Calculated properties

compound & space group & system & method & remark & result & measured \\
\hline
TlAlPAs & No. 156 & - & DFT-r2SCAN & - & C$_{44}$ 26.77 GPa; ν$_{VRH}$ 0.280; longitudinal wave velocity of the polycrystalline aggregate 4.402 km s⁻¹; transverse elastic wave velocity in the polycrystal 2.433 km s⁻¹; Θ$_{D}$ (elastic) 276.1 K & - \\
B2 ruthenium aluminide & No. 221 & - & DFT-PBE & without LO-TO splitting & maximum zone-center phonon frequency (no LO-TO splitting) 308 cm⁻¹ & - \\
In$_{2}$TlGaTe$_{4}$ & No. 23 & biaxially strained by -3.6% in the (100) plane & DFT-PBE & - & V/N 31.3 Å3/atom & - \\
PtPdSnSi & Pmc21 & -1% biaxial strain in the (010) plane & PET-OMat-S (machine-learned potential) & - & V/N 17.8 Å3/atom & - \\
K$_{4}$ZnSbAs & No. 160 & - & DFT-PBE & without LO-TO splitting & maximum zone-center phonon frequency (no LO-TO splitting) 295 cm⁻¹ & - \\
Li2MgSn & P63/mmc & on the lattice of Li2MgPb & DFT-PBEsol & - & theoretical energy band gap 0.00 eV & - \\
ZnH2O2 & - & sheet & DFT-r2SCAN & - & EA 1.12 eV & - \\
TiPBr & P-6m2 & +1.5% biaxial strain in the (0001) plane, other dimensions held & vdW-DF2 & without LO-TO splitting & maximum zone-center phonon frequency (no LO-TO splitting) 400 cm⁻¹ & - \\
Sc$_{2}$Se$_{2}$Te & No. 119 & - & SevenNet-0 (machine-learned potential) & doubtful: the cell is unstable against strain in DFT & C$_{44}$ 9.91 GPa; ν$_{VRH}$ 0.373; longitudinal wave velocity of the polycrystalline aggregate 4.100 km s⁻¹; transverse elastic wave velocity in the polycrystal 1.844 km s⁻¹; Θ$_{D}$ (elastic) 201.1 K & - \\
beta-silver telluride & - & - & DFT-PBEsol & - & theoretical energy band gap 0.00 eV & band gap 0.06 eV \\
Ag5CuSn2 & Pm & +1.12% shear strain between [001] and [010] & PBE+D3(BJ) & - & density of states within about 0.2 eV of the Fermi energy 0.256 states/eV per atom & - \\
L11 PtCu & R-3m & - & PW91 & - & ⟨v$_{F}$⟩ 7.593 10⁵ m/s; relative total energy (Cmmm phase taken as zero) -58.82 meV per atom & - \\
CdZn$_{2}$S$_{2}$Se & No. 156 & biaxially strained by +1.2% in the (0001) plane & DFT-PBEsol & - & unit cell dimension a 3.979 Å; c-axis length 9.768 Å; mass density 4.788 g/cm³; mean NN distance 2.396 Å; d$_{min}$(S–first shell) 2.325 Å; longest S–neighbour distance in the first coordination sphere 2.507 Å & - \\
rock salt lead selenide & No. 225 & +3% axial strain along [110] at fixed cross-section & rev-vdW-DF2 & - & theoretical minimum direct band gap 0.395 eV & unstrained PbSe (rocksalt, Fm-3m): smallest direct gap 0.29 eV (300 K) \\
ZrTaSi$_{4}$ & No. 22 & - & PBE+SOC & - & density of states within about 0.2 eV of the Fermi energy 0.214 states/eV per atom & - \\
Hf$_{2}$TiS$_{5}$Se & - & isolated sheet & WC & - & EA 5.61 eV & - \\
Gd$_{5}$Ru$_{3}$Ga$_{2}$ & No. 199 & - & PBE+U & - & magnetic moment 3.60 μ_B/atom & - \\
Rb$_{6}$Cr$_{2}$O$_{7}$ & No. 14 & - & PBE+U & - & E$_{form}$ -1.89 eV per atom & - \\
SnSSe & P63mc & +1.6% biaxial strain in the (0001) plane, other dimensions held & PBE+D3(BJ) & doubtful & total (electronic + ionic) dielectric constant 18.9 & - \\
Na$_{2}$LiSbO$_{4}$ & No. 187 & under biaxial strain of +1% in the (0001) plane, other dimensions fixed & DFT-PBEsol & - & strain-induced change in total energy 1.376 meV per atom; mean in-plane stress σ$_{∥}$ (positive = tensile) 2.000 GPa & - \\
ZrTiS$_{2}$Se$_{2}$ & No. 164 & - & DFT-PBEsol & doubtful & density of states within about 0.2 eV of the Fermi energy 0.238 states/eV per atom & - \\
Hg$_{2}$Zn$_{2}$S$_{3}$Se & No. 156 & - & DFT-PBE & - & mass density 6.064 g/cm³; mean NN distance 2.450 Å; unit cell dimension a 4.058 Å; c-axis length 13.58 Å; average distance from the Hg site to its 4 nearest neighbors 2.592 Å & - \\
rutile-type ruthenium dioxide & - & under 3 GPa & DFT-PBE & - & V/N 10.5 Å3/atom & RuO2 (P42/mnm) at ambient pressure: volume 10.46 Å³/atom (diffraction) \\
Sb$_{2}$GaP$_{2}$As & No. 156 & - & DFT-PBEsol & - & density of states within about 0.2 eV of the Fermi energy 0.214 states/eV per atom & - \\